DFT results

Ag2CuIn2 (space group C2/m, #12) (-1.5% (010) biaxial strain) was studied in WC, where its density of states within about 0.2 eV of the Fermi level equals 0.288 states/eV per atom. Within vdW-DF-cx, nickel digermanide (space group I4/mmm, #139) (remark: doubtful: it includes the strain energy of another functional's geometry) is found to have a formation energy of 0.20 eV/atom. Within sX-LDA, Ga2In2P3As (space group Cmm2, #35) (P1 site ordering) (remark: doubtful: it includes the strain energy of another functional's geometry) is found to have an energy relative to the Cmm2 order of 0.585 meV/atom. Within LDA, Sn2S (space group P6_3/mmc, #194) is found to have a formation energy of -0.31 eV/atom. Within GGA-PBEsol, AuAg4CuSn4 (space group Pm) is found to have a volume of 20.7 Å³/atom. MnAg3 (space group Pm-3m, #221) (lattice parameters set to MnPt3 values) was studied in SCAN+rVV10, where its density of states within about 0.2 eV of the Fermi level equals 0.412 states/eV per atom, its mean Fermi velocity equals 7.495 10⁵ m/s, its spin polarisation near the Fermi level equals -36.97 % and its largest spin moment on one atom equals 4.184 μB. Within TM, Fe6PtPdNi2 (space group P4mm, #99) (remark: doubtful: it includes the strain energy of another functional's geometry) is found to have a formation energy of -0.03 eV/atom. La4SeS3O4 (space group Cm) (at 6 GPa) was studied in r²SCAN, where its lattice constant a equals 5.881 Å, its lattice constant b equals 13.02 Å, its lattice constant c equals 5.877 Å, its density equals 5.866 g/cm³, its mean distance to the nearest neighbour equals 2.284 Å and its shortest distance from Se to its first shell of neighbours equals 2.210 Å. Within rVV10, Ge2H6O2Te (space group Cmcm, #63) is found to have a mean electron effective mass of 0.40 m_e. CsPdO6Cl (space group P312) was studied in GGA-PBEsol, where its static dielectric constant equals 9.4. La3Ga (space group P4/mmm) was studied in GGA-PBEsol, where its lowest optical phonon at the zone centre (negative if imaginary) equals 50.28 cm⁻¹. trigonal Se (space group P3121) (+3% shear strain between [11-20] and [0001]) was studied in mBJ, where its reflectance at 589 nm equals 28.64 %, its refractive index at 589 nm equals 3.272, its extinction coefficient at 589 nm equals 0.304, its refractive index at 193 nm equals 1.882 and its extinction coefficient at 193 nm equals 0.906. Measurements on unstrained Se (P3121) find a refractive index of 2.79 (single crystal, at 1060 nm, in the basal plane, 293 K). Within LDA, Ag2CdSiSSe3 (space group Cm) is found to have a mean electron effective mass of 0.09 m_e. Cr7Ga (space group I4/mmm, #139) was studied in r²SCAN (remark: doubtful), where its bulk modulus equals 115 GPa. Within r²SCAN, a 2D slab of ScSb3Se4Te2 (+2% in-plane uniaxial strain perpendicular to the shortest lattice vector) is found to have a transverse strain in the plane of -0.367 %. Ca3Ta2O3S4 (space group P63) was studied in SevenNet-l3i5 (machine-learned potential), where its shear modulus (Hill average) equals 19.80 GPa, its Young's modulus (Hill average) equals 52.85 GPa, its elastic constant C11 equals 76.95 GPa, its elastic constant C12 equals 40.51 GPa, its elastic constant C13 equals 38.76 GPa and its elastic constant C33 equals 90.56 GPa. Within rVV10, C2H6Cl5SeTa (space group Cmc2_1, #36) (+2% (001) biaxial strain, out-of-plane dimension fixed) is found to have a hole mass (harmonic mean over directions) of 4.083 m_e, an energy relative to the unstrained cell of 1.109 meV/atom and a mean in-plane stress, positive in tension of 0.472 GPa. Ni2SiGe (space group Fm-3m, #225) (at 8 GPa) was studied in SCAN, where its volume equals 11.2 Å³/atom. UCo5Si3 (space group P4/mmm, #123) (+2.25% (001) biaxial strain) was studied in GGA-PBEsol, where its lattice constant a equals 3.936 Å, its lattice constant c equals 7.345 Å, its density equals 9.003 g/cm³, its mean distance to the nearest neighbour equals 2.386 Å, its shortest distance from Si to its first shell of neighbours equals 2.280 Å and its longest distance from Si to its first shell of neighbours equals 2.500 Å. Within MS2, iron monosilicide (space group Pm-3m, #221) (ε_[001] = -1.5%, uniaxial) is found to have a density of states within about 0.2 eV of the Fermi level of 0.086 states/eV per atom, an energy relative to the unstrained cell of 3.344 meV/atom and a uniaxial stress, positive in tension of -7.243 GPa. Within r²SCAN, CrMnPt6 (space group P4/mmm, #123) (-1% (110) biaxial strain) (remark: doubtful) is found to have an energy relative to the unstrained cell of 3.260 meV/atom. Within B3PW91, 18R-tin diselenide (at 2 GPa) is found to have a calculated band gap of 1.41 eV. Experimentally, SnSe2 (CdI2 type (C6), P-3m1) at ambient pressure has a band gap of 1.0 eV (indirect). RbYS2 (space group R-3m) was studied in r²SCAN, where its volume equals 27.4 Å³/atom. Measurements on it find a volume of 26.95 Å³/atom (302 K, diffraction). Y4Si5Ge3 (space group C2, #5) was studied in r²SCAN, where its mean distance from the Ge site to its 3 nearest neighbours equals 2.455 Å.